Simulation summary

Within r2SCAN, SnPd₂Ca in R3̄m (+4.5% strain along the [11̄00] axis, no transverse cell relaxation) (remark: without LO-TO splitting) is found to have a highest zone-center phonon frequency of 210 cm-1.

Within r2SCAN, Sn₆O in P3̄1m (remark: without LO-TO splitting) is found to have a highest zone-center phonon frequency of 128 cm-1.

Within PET-OMat-S (machine-learned potential), MnFe2Co3 in P2/m (remark: without LO-TO splitting) is found to have a highest zone-center phonon frequency of 293 cm-1.

FeNi5 in P-62m was studied in r2SCAN (remark: without LO-TO splitting), where its highest zone-center phonon frequency equals 293 cm-1.

Within r2SCAN, Sc2IrCu in Fm-3m (remark: without LO-TO splitting) is found to have a highest zone-center phonon frequency of 269 cm-1.

Within MACE-MPA-0 (machine-learned potential), Hf3CN in R3m (remark: without LO-TO splitting) is found to have a highest zone-center phonon frequency of 513 cm-1.

Cd₂AuZr in P4/mmm (with the lattice vectors of ZrAuIn₂) was studied in PBEsol (remark: without LO-TO splitting), where its highest zone-center phonon frequency equals 190 cm-1.

Within PBEsol, Rh₅Nb in Cmmm (+1.2% (001) biaxial strain) (remark: without LO-TO splitting) is found to have a highest zone-center phonon frequency of 244 cm-1.

Within r2SCAN, Ti3Ni in Pm-3n (remark: without LO-TO splitting) is found to have a highest zone-center phonon frequency of 295 cm-1.

Within r2SCAN, Sn₂CdPb₃S₆ in Amm2 (remark: without LO-TO splitting) is found to have a highest zone-center phonon frequency of 246 cm-1.

beta-white P was studied in r2SCAN+D3(BJ) (remark: without LO-TO splitting), where its highest zone-center phonon frequency equals 620 cm-1. Measurements on P (orthorhombic A17 black phosphorus, Cmce) find a highest zone-centre phonon of 467 cm⁻¹ (Raman).

Within PBEsol, Ni₆Te₃Se in R3 (remark: without LO-TO splitting) is found to have a highest zone-center phonon frequency of 277 cm-1.